DFT results

| Crystal | Symmetry | Case | experimental value | Functional | Result |
|---|---|---|---|---|---|
| Lu₂S₂Se | P-3m1, no. 164 | on the lattice of Sc2S2Se | - | PBE+D3(BJ) | mean distance to the closest neighbouring atom 2.515 angstrom; mean distance between the lutetium site and the 4 closest atoms 2.523 angstrom |
| LiCl | P6₃/mmc, no. 194 | - | - | SCAN | total energy with respect to the NaCl-type structure 115.7 meV per atom |
| ZrTaNb₂N₄ | Pmm2, no. 25 | -2% biaxial strain in the (001) plane | - | PBE | density of states within about 0.2 eV of the Fermi energy 0.327 states/eV per atom |
| CoNiSi₄ | P4/mmm, no. 123 | -1% biaxial strain in the (001) plane | - | GFN1-xTB (tight binding) | lowest Γ-point phonon frequency excluding acoustic modes (imaginary reported as negative) 48.34 1/cm |
| Ta2O5 | Pmm2 | -1.5% uniaxial strain along [010] | unstrained Ta2O5 (Pmmm): volume = 12.73 Å³/atom (diffraction) | PET-MAD-S 1.6 (machine-learned potential) | mean atomic volume 12 Å³/atom |
| CaSrHfSnO₆ | Pmmm, no. 47 | - | - | r2SCAN | mean atomic volume 13 Å³/atom |
| BaSrHfZrO₆ | P4/nmm, no. 129 | +4.5% shear strain between [001] and [110] | - | PBEsol | average electron effective mass 0.47 m_0 |
| cubic perovskite PbZrO₃ | - | - | - | r²SCAN+rVV10 | theoretical VBM–CBM gap 2.8 eV |